Computed values

rMS-RPBEl gives orthorhombic MgGa2Se4 (Cmcm) (remark: doubtful: it includes the strain energy of another functional's geometry) an E_f of -0.5 eV atom⁻¹.
PBE0 gives CdZnSSe (R3m) (-3% uniaxial strain along [0001]) a calculated band gap of 2.4 eV. When Cd0.5Zn0.5S0.5Se0.5 (wurtzite, P63mc) is measured, the band gap is 2.43 eV (film, 300 K, optical transmission).